crystal & space group & case & measured & method & remark & result \\
\hline
cubic Rb₂NaAsF₆ & Fm-3m, No. 225 & magnesium replacing sodium, sublattice concentration 1/4 & - & DFT (PBEsol) & - & calculated largest Eg near the Fermi energy 3.091 eV; calculated HOMO-LUMO gap 0.000 eV \\
rhombohedral ordered Ga₀.₄Al₀.₆P₀.₂As₀.₈ & R3m, No. 160 & neutral aluminum-on-phosphorus antisite defect, supercell size: 70 atoms & - & WC & - & calculated largest Eg near the Fermi energy 0.534 eV; calculated HOMO-LUMO gap 0.239 eV \\
orthorhombic ordered Hg₀.₂₅Zn₀.₇₅Te & Pmm2, No. 25 & - & - & DD-r²SCANH & - & calculated largest Eg near the Fermi energy 1.665 eV; calculated HOMO-LUMO gap 1.665 eV \\
Sr3V2O8 & R-3m & Al substituting for V, 12.5% Al & undoped Sr3V2O8 (R-3m): band gap = 3.45 eV (powder, 295 K, UV-visible diffuse reflectance) & DD-r²SCANH & doubtful: the cell's symmetry or starting geometry may have kept it from a lower structure & calculated largest Eg near the Fermi energy 3.584 eV; calculated HOMO-LUMO gap 2.242 eV; maximum local spin moment 0.499 μ_B \\
tetragonal CaV₂O₄ & I4₁/amd, No. 141 & titanium replacing vanadium, sublattice concentration 1/8 & undoped CaV2O4 (calcium ferrite type, Pnma): optical gap = 0.07 eV (polycrystal, onset of interband conductivity, optical conductivity) & hybrid DFT (HSE06) & doubtful: the cell isn't fully relaxed & calculated largest Eg near the Fermi energy 1.913 eV; calculated HOMO-LUMO gap 1.913 eV; net spin magnetisation per cell 1 μ_B; maximum local spin moment 2.354 μ_B \\
Li4OsH6 & R-3c & neutral Os vacancy, 44-atom cell & - & DFT (PBEsol) & - & calculated largest Eg near the Fermi energy 2.656 eV; calculated HOMO-LUMO gap 0.000 eV \\
RbCl2F & Cm & O substituting for F, 1 in 9 & - & hybrid DFT (HSE06) & doubtful & calculated largest Eg near the Fermi energy 2.046 eV \\
rhombohedral TlSnBr₃ & R3c, No. 161 & - & - & DD-r²SCANH & - & calculated largest Eg near the Fermi energy 2.331 eV; calculated HOMO-LUMO gap 2.331 eV \\
orthorhombic CuAlSeTe & I2₁2₁2₁, No. 24 & neutral missing selenium atom, supercell size: 32 atoms & - & revM06 & - & calculated largest Eg near the Fermi energy 3.498 eV; calculated HOMO-LUMO gap 3.498 eV \\
rhombohedral Ba₂LaTaO₆ & R-3, No. 148 & - & - & RS-DDH & - & calculated largest Eg near the Fermi energy 5.777 eV; calculated HOMO-LUMO gap 5.777 eV \\
H3CuZnO3Cl & P21/m & neutral O vacancy (site 1 of 2), 36-atom cell & - & DFT (PBEsol) & - & calculated largest Eg near the Fermi energy 1.295 eV; calculated HOMO-LUMO gap 0.560 eV \\
cooperite (platinum(II) sulfide) & - & silicon replacing sulfur, sublattice concentration 1/16 & undoped PtS (P42/mmc): optical gap = 1.4 eV (at an unstated temperature, by diffuse reflectance) & SCAN+rVV10 & - & calculated largest Eg near the Fermi energy 0.427 eV; calculated HOMO-LUMO gap 0.000 eV \\